Calculated properties

tetragonal pentamolybdenum trisilicide by revPBE => net magnetization 0.00 Bohr magnetons per atom
tetragonal TmNi2B2C (thulium nickel borocarbide) in I4/mmm by r2SCAN+rVV10 (remark: 4f moments left out) => net magnetization 0.00 Bohr magnetons per atom
Y2Fe14B in P42/mnm by RPBE => net magnetization 1.86 Bohr magnetons per atom; vs measured: saturation moment per atom 1.85 μB (tetragonal, 4.2 K)
rhombohedral LaIr3 in R-3m by rev-vdW-DF2 => net magnetization 0.00 Bohr magnetons per atom
rocksalt chromium mononitride by SCAN (remark: in its own antiferromagnetic order) => net magnetization 0.00 Bohr magnetons per atom
Nowotny chimney-ladder Mn15Si26 by vdW-DF3-opt2 => net magnetization 0.00 Bohr magnetons per atom
orthorhombic CeSi (cerium monosilicide) in Pnma by revPBE+D3 => net magnetization 0.34 Bohr magnetons per atom; vs measured: saturation moment per atom 0.875 μB (orthorhombic FeB-type, single crystal)
Y-124 (Y-124) by revTPSS => net magnetization 0.00 Bohr magnetons per atom
Heusler Pd2TiIn by GGA-PBEsol => net magnetization 0.00 Bohr magnetons per atom
A15 Nb3Pb in Pm-3n by vdW-DF-cx => net magnetization 0.00 Bohr magnetons per atom
hexagonal cupric sulfide by optB88-vdW => net magnetization 0.00 Bohr magnetons per atom
cubic CuF (cuprous fluoride) in F-43m by r2SCANh => net magnetization 0.00 Bohr magnetons per atom
PbFe12O19 in P63/mmc by r2SCAN+D3 (remark: D3 may have made this false) => net magnetization 0.62 Bohr magnetons per atom; vs measured: saturation moment per atom 0.625 μB (magnetoplumbite, crystal-oriented sample, extrapolated to 0 K and infinite field)
trigonal Mn4Nb2O9 in P-3c1 by PBE0 (remark: in its own antiferromagnetic order) => net magnetization 0.00 Bohr magnetons per atom
dwornikite (NiSO4·H2O) by PBE+U (remark: in its own antiferromagnetic order) => net magnetization 0.00 Bohr magnetons per atom
hexagonal BaV6O11 in P63/mmc by MS2 => net magnetization 0.56 Bohr magnetons per atom